DFT results

| formula | symmetry | case | theory | remark | result | measured |
|---|---|---|---|---|---|---|
| InGeO3 | P-31m | - | WC | - | electron band mass 0.23 mₑ | - |
| BiCuO2 | P63/mmc | on the lattice of YCuO2 | PBEsol | - | theoretical lowest direct bandgap 1.350 eV | - |
| Pb2Si3Ge5 | R3m | - | r2SCAN | - | theoretical E_gap 0.00 eV | - |
| In2Al2AsBi3 | P3m1 | - | PET-MAD-S 1.6+D3(BJ) (machine-learned potential) | - | formation enthalpy -0.07 eV atom⁻¹ | - |
| VHf3Si4 | Pmmm | - | r2SCAN | - | density of electronic states g(E) within roughly 0.2 eV on either side of the Fermi level 0.495 states/eV per atom | - |
| TlLa2O4F | C2/m | - | SevenNet-0 (machine-learned potential) | - | polycrystalline shear modulus in the Voigt-Reuss-Hill approximation 34.20 GPa; Hill-averaged Young's modulus 91.99 GPa; polycrystalline Poisson's ratio ν (Hill average) 0.345; polycrystalline P-wave velocity 4.316 km s⁻¹; transverse elastic wave velocity in the polycrystal 2.099 km s⁻¹; θ_D from the mean sound velocity 284.0 K | - |
| rubidium azide (RbN3) | P4/mmm | - | r2SCAN | - | volume per atom 19.5 Å³ per atom | - |
| silver aluminum selenide (AgAlSe2) | P3m1 | - | TASK | - | theoretical E_gap 2.33 eV | AgAlSe2 (I-42d): band gap = 2.7 eV (powder, diffuse reflectance) |
| MgInZr2 | P4/mmm | - | SG4 | without LO-TO splitting | ω_max(Γ) 245 cm^-1 | - |
| tellurium dioxide (TeO2) | C2 | biaxially strained by +1.5% in the (100) plane | r2SCAN+SOC | - | volume per atom 16.2 Å³ per atom | unstrained TeO2 (P41212): volume = 14.70 Å³/atom (diffraction) |
| Sn2Ir2Al | P-3m1 | - | HSE06 | - | lowest optical-branch frequency at the BZ center (negative for an imaginary mode) 87.55 cm^-1 | - |
| CdBaOSe | P63mc | - | SevenNet-0 (machine-learned potential) | - | formation enthalpy -1.68 eV atom⁻¹ | - |
| ordered In0.4Ga0.4Al0.2P | R3m | - | HSE06 | - | theoretical lowest direct bandgap 1.769 eV | - |
| CdLiSBr | P3m1 | - | LDA | - | polycrystalline shear modulus in the Voigt-Reuss-Hill approximation 11.15 GPa; Hill-averaged Young's modulus 30.65 GPa; C11 65.85 GPa; C12 40.71 GPa; C13 29.96 GPa | - |
| Ga3BP4 | P-4m2 | - | GFN1-xTB (tight binding) | - | volume per atom 19.8 Å³ per atom | - |
| AlRh2Si2 | P-3m1 | - | HISS | - | bulk modulus B_0 206 GPa | - |
| Al3PdCo2 | P4/mmm | - | AM05 | - | lowest optical-branch frequency at the BZ center (negative for an imaginary mode) 107.0 cm^-1 | - |
| CdInCsBr6 | P312 | - | MACE-MPA-0 (machine-learned potential) | without LO-TO splitting | ω_max(Γ) 178 cm^-1 | - |
| Nb2MoN3 | P63/mmc | - | MACE-MPA-0 (machine-learned potential) | - | bulk modulus B_0 323 GPa | - |
| hafnium oxide (HfO2) | P42/nmc | +1.5% uniaxial strain parallel to [001] | HSE06 | - | volume per atom 11.0 Å³ per atom | unstrained HfO2 (P21/c): volume = 11.53 Å³/atom (diffraction) |
| ordered In0.8Al0.2Sb | R3m | - | r2SCAN | - | electron band mass 0.02 mₑ | - |
| Ga2S2Se | Cc | - | PET-OMat-S (machine-learned potential) | - | formation enthalpy -0.64 eV atom⁻¹ | - |
| ThCdNAs | R-3m | +1.5% uniaxial strain along [11-20] | r2SCAN | - | energy difference ΔE with respect to the unstrained lattice 1.792 meV atom⁻¹; applied uniaxial stress (σ > 0 for tension) 1.821 GPa | - |
| ordered Mg0.75Cd0.25Se0.5Te0.5 | R3m | - | r2SCAN | - | volume per atom 30.5 Å³ per atom | - |
| ZrAuPdAl | F-43m | - | LDA | - | volume per atom 16.7 Å³ per atom | - |
| ordered Mg0.5Hg0.5O | R-3m | +1.2% uniaxial strain parallel to [0001] | mBJ | - | theoretical lowest direct bandgap 3.432 eV | - |
| Zn2Pd2Ca | I4/mmm | - | HSE12s | - | theoretical E_gap 0.00 eV | - |
| ordered Ga0.25Al0.75N | P-43m | P = 10 GPa | HSE06+BSE | - | refractive index at 589 nm including excitonic effects 2.226 | - |
| Ti2N2S | I4/mmm | - | WC | - | lowest optical-branch frequency at the BZ center (negative for an imaginary mode) 69.22 cm^-1 | - |
| ordered Sc0.5In0.5N | P4/nmm | biaxially strained by +0.75% in the (001) plane | PBEsol on HSE06 bands with spin–orbit coupling | doubtful | mean mobility of electrons over crystal directions at room temperature 200.1 cm²/Vs; electron mobility at room temperature averaged over directions in the strained plane 300.2 cm²/Vs; hole mobility μ_h at room temperature (averaged over directions) 87.49 cm²/Vs; ⟨μ_h⟩ in the strained plane (300 K) 112.6 cm²/Vs | - |
| SnHfSe2Te2 | C2/m | - | PBEsol | - | formation enthalpy -0.62 eV atom⁻¹ | - |
| CdBaO2 | P3121 | - | r2SCAN+D3(BJ) | - | volume per atom 19.4 Å³ per atom | CdBaO2 (Pnma): volume = 16.86 Å³/atom (diffraction) |